Simulation summary

Q: What does r2SCAN+rVV10 give for Ba8Rh2Ir (C2/m)?
A: The average volume per atom is 43.8 Å³ per atom.

Task: estimate the r2SCAN result for Sc3Ag9Zn2 (Immm).
Answer: average volume per atom 18.5 Å³ per atom

Q: What does r2SCAN give for trigonal BaMgZn₂Si₂ (P-3m1)?
A: The average volume per atom is 21.3 Å³ per atom.

Q: What does r2SCAN give for hexagonal V₄CuAuC₂ (P-6m2)?
A: The average volume per atom is 11.8 Å³ per atom.

Q: What does r2SCAN give for tetragonal NiPtAl₂ (P4/mmm)?
A: The average volume per atom is 13.2 Å³ per atom.

Q: What does r2SCAN give for triclinic La₄CoZn (P-1)?
A: The average volume per atom is 29.1 Å³ per atom.

Q: What does r2SCAN give for rhombohedral Zn(NO₃)₂ (zinc(II) nitrate) (R-3)?
A: The average volume per atom is 11.3 Å³ per atom.

Task: estimate the r2SCAN+rVV10 result for orthorhombic Eu₂SnS₄ (Pbam).
Answer: average volume per atom 23.9 Å³ per atom
Experimentally, Eu2SnS4 (Pnma) has a volume of 26.41 Å³/atom (diffraction).

Task: estimate the r2SCAN+rVV10 result for orthorhombic ordered TlBr₀.₂₅Cl₀.₇₅ (Pmmm).
Answer: average volume per atom 28.2 Å³ per atom

Q: What does r2SCAN+rVV10 give for hexagonal AlSe (aluminum monoselenide) (P6₃mc)?
A: The average volume per atom is 25.0 Å³ per atom.

Q: What does r2SCAN give for Sr3Ir7Zn2 (R-3m)?
A: The average volume per atom is 18.2 Å³ per atom.

Task: estimate the r2SCAN result for orthorhombic MnRh₄Zn₃ (Pmmm).
Answer: average volume per atom 13.4 Å³ per atom

Task: estimate the r2SCAN result for BaTe4O9 (C2/c).
Answer: average volume per atom 17.1 Å³ per atom
Experiment gives it a volume of 16.88 Å³/atom (293 K, diffraction).

Task: estimate the r2SCAN result for orthorhombic LaMgNiAl (Cmc2₁).
Answer: average volume per atom 20.4 Å³ per atom

Task: estimate the r2SCAN result for KCuF5 (Imma).
Answer: average volume per atom 15.1 Å³ per atom

Q: What does r2SCAN+rVV10 give for triclinic C₁₈H₁₂F₄MnN₂O₆ (P-1)?
A: The average volume per atom is 9.7 Å³ per atom.
Measurements on C18H12F4MnN2O6 (P-1) find a volume of 10.73 Å³/atom (291 K, diffraction).

Task: estimate the r2SCAN result for tetragonal Ti₂FeNiIr₂Ga₂ (P-4m2).
Answer: average volume per atom 13.5 Å³ per atom

Q: What does r2SCAN+rVV10 give for monoclinic RbAgScCl₆ (C2)?
A: The average volume per atom is 29.7 Å³ per atom.

Task: estimate the r2SCAN+rVV10 result for trigonal TlErGeBr₆ (P312).
Answer: average volume per atom 34.3 Å³ per atom

Task: estimate the r2SCAN+rVV10 result for monoclinic RbScGeSe₃ (P2₁/m).
Answer: average volume per atom 28.2 Å³ per atom

Q: What does r2SCAN give for tetragonal Ti₁₂AuIn₃ (P4/mmm)?
A: The average volume per atom is 18.3 Å³ per atom.

Task: estimate the r2SCAN result for rhombohedral Sc₄Ru₃Ga (R-3m).
Answer: average volume per atom 16.8 Å³ per atom

Q: What does r2SCAN+U give for tetragonal LiV₂F₆ (P4₂/mnm)?
A: The average volume per atom is 11.2 Å³ per atom.

Task: estimate the r2SCAN result for orthorhombic BaNiPaS₃ (Cmcm).
Answer: average volume per atom 22.7 Å³ per atom